{"compound": "ordered Al0.5In0.5P0.25As0.25Sb0.5", "space_group": "No. 8", "system": "-1.5% strain along [100], no Poisson relaxation", "method": "HISS", "calculated energy gap [eV]": 0.9}
{"compound": "Cu2CdSiS4", "space_group": "No. 31", "system": "-1.5% [010] uniaxial strain", "expt.": "unstrained Cu2CdSiS4 (orthorhombic, Pmn21): band gap 2.45 eV", "method": "HSE06", "calculated energy gap [eV]": 2.3}
{"compound": "B4PAsSb2", "space_group": "No. 121", "method": "r²SCAN+D3(BJ)", "calculated energy gap [eV]": 0.9}
{"compound": "NaHf2N3", "space_group": "P-3m1", "system": "+1% biaxial strain in the (0001) plane, other dimensions held", "method": "r²SCAN", "calculated energy gap [eV]": 2.4}
{"compound": "BaPtWO6", "space_group": "No. 149", "method": "r²SCAN+rVV10", "calculated energy gap [eV]": 2.1}
{"compound": "Co4Ir2Ni3", "space_group": "No. 12", "method": "PBEsol+DMFT", "calculated energy gap [eV]": 0.0}
{"compound": "LaRhP", "space_group": "No. 109", "system": "-0.8% [110] uniaxial strain", "expt.": "unstrained LaRhP (I41md): band gap 0 eV (a metal, no gap)", "method": "optB88-vdW", "calculated energy gap [eV]": 0.0}
{"compound": "ZrRhAs", "space_group": "F-43m", "method": "GW (G0W0@HSE06)", "calculated energy gap [eV]": 1.9}
{"compound": "HfZrRu2Bi2", "space_group": "P-4m2", "method": "HSE06", "calculated energy gap [eV]": 0.0}
{"compound": "Li2TiN2", "space_group": "No. 164", "method": "HSE06", "calculated energy gap [eV]": 1.9}
{"compound": "RbLaF4", "space_group": "No. 123", "method": "RS-DDH", "calculated energy gap [eV]": 10.9}
{"compound": "CuScCl4", "space_group": "I-4", "system": "on the lattice of CuInCl4", "method": "vdW-DF-cx", "calculated energy gap [eV]": 2.4}
{"compound": "ScKTe2", "space_group": "No. 113", "method": "HSE06", "calculated energy gap [eV]": 1.5}
{"compound": "ordered PdIn0.5Ga0.5", "space_group": "No. 123", "method": "HISS", "calculated energy gap [eV]": 0.0}
{"compound": "Cs5AgO2Te", "space_group": "No. 123", "method": "DD-PBE0", "calculated energy gap [eV]": 3.2}
{"compound": "ZnAl2S4", "space_group": "R-3m", "expt.": "ZnAl2S4 (Fd-3m): band gap 3.5 eV (single crystal, 300 K, optical absorption edge)", "method": "GW (G0W0@r²SCAN)", "calculated energy gap [eV]": 2.8}